Computed values

At the PET-OMAD-S (machine-learned potential) level, Ge2 N4 Si1 in Pm (uniaxial strain ∥ [010]: +2%) shows an E_strained − E_unstrained of 5.332 meV per atom and a uniaxial stress σ (positive in tension) of 7.325 GPa.
According to optB88-vdW, Co1 Ga1 Hf1 in P-62m has a density of states N(E) averaged over approximately EF ± 0.2 eV of 0.697 states/eV per atom.
At the PBE level, C6 Ta2 Ti2 V1 Zr1 in P3m1 (-3% (0001) biaxial strain, out-of-plane dimension fixed) shows a density of states N(E) averaged over approximately EF ± 0.4 eV of 0.293 states/eV per atom.
At the rSCAN level, Bi1 Ni1 Re1 in F-43m shows a net magnetization of 1.2 μB/atom.
At the rev-vdW-DF2 level, Hf2 S3 Te3 W1 in Cm shows a mean W-site bond distance (CN = 6) of 2.629 angstrom.
At the PBEsol level, Mg4HfSiO8 in F-43m shows a density ρ of 4.891 g/cc, an avg. NN distance rNN of 1.870 angstrom, an a-axis length of 8.370 angstrom and a mean Hf-site bond distance (CN = 4) of 1.931 angstrom.
According to PBEsol, titanium orthosilicate (TiSiO4) in I41md has a lowest optical-branch frequency at the BZ center (negative for an imaginary mode) of -77.27 cm^-1.
At the r2SCAN level, Nb1 Si8 Ti2 Zr1 in Pm (uniaxial strain ∥ [100]: +1%) shows an a-axis length of 7.209 angstrom, a b-axis lattice constant of 3.590 angstrom, a c-axis lattice parameter of 7.221 angstrom, a density ρ of 4.630 g/cc, an avg. NN distance rNN of 2.517 angstrom and a d_min(Nb–first shell) of 2.656 angstrom.
At the PBEsol level, barium aluminum tantalate (Ba2AlTaO6) in P4/mmm (biaxially strained by -2% in the (001) plane) shows a strain component in the direction normal to (001) of 1.970 %.
According to PBE, Se1 Te4 Zn5 in I-4 has an E_f of -0.4 eV/atom.
According to Tersoff (force field), Ge1 Si1 in Pmma (biaxially strained by +0.5% in the (001) plane) (remark: without LO-TO splitting) has a highest-frequency Γ mode without LO–TO splitting of 507 cm^-1. Measurements on Si0.5Ge0.5 (diamond-type random alloy, Fd-3m) find a highest zone-centre phonon of 490 cm⁻¹ (film, 300 K, Raman scattering).
At the PET-OMat-S (machine-learned potential) level, CrNbC in P2/m shows an isotropic shear modulus μ (Hill approximation) of 107.0 GPa and a Young's modulus E in the Hill approximation of 276.9 GPa.